Calculated properties

## tetragonal Zr₈FeNiCo₂ (P422), 1 + 1 superlattice
EAM (force field) results
remark: doubtful: it relaxed to a cell whose proportions differ from the given one's by over 8%
bulk modulus B: 128 GPa

## tetragonal ordered ZnSe₀.₅S₀.₅ (P-4m2), 3 + 3 superlattice
GGA-PBEsol results
harmonic mean of the directional hole effective masses: 0.316 m_e

## hexagonal AuIn₂ (P6₃/mmc)
HSE12s results
calculated band gap: 0.00 eV
lab value: AuIn2 (Fm-3m): band gap = 0 eV (a metal, no gap)

## Rb2Al2AsP (P2/m), 1 + 1 superlattice
GGA-PBEsol results
electron effective mass: 0.39 m_e

## orthorhombic CrMnAs₂ (Pmn2₁)
HSE results
remark: doubtful: it relaxed to a cell whose proportions differ from the given one's by over 8%
volume: 17.7 Å³ per atom

## tetragonal Y₃PSbAs (P4/mmm), 1 + 1 superlattice
LDA results
remark: doubtful: it includes the strain energy of another functional's geometry
formation energy: -1.45 eV/atom

## orthorhombic vanadium monoboride (Pnma)
PET-MAD-S 1.6 (machine-learned potential) results
formation energy: -0.91 eV/atom
lab value: VB (Cmcm): formation enthalpy = -138.49 kJ/mol (298 K)

## tetragonal BaPtSnGe₂ (I4mm)
r²SCAN results
unit cell dimension a: 4.732 Å
unit cell dimension c: 10.50 Å
crystal density: 8.426 g cm⁻³
mean NN distance: 2.772 Å
average distance from Sn to its 5 nearest neighbors: 2.822 Å

## FeRuN4 (P2/m), 1 + 1 superlattice
r²SCAN results
remark: doubtful
formation energy: 0.26 eV/atom

## trigonal Ba₂CuAgSb₂ (P-3m1), 2 + 2 superlattice
r²SCAN results
formation energy: -0.87 eV/atom

## trigonal NaAgCdSeS (P3m1), 3 + 3 superlattice
r2SCAN-L results
formation energy: -0.71 eV/atom

## orthorhombic Ag₃Al (Pmmn)
HSE results
volume: 16.9 Å³ per atom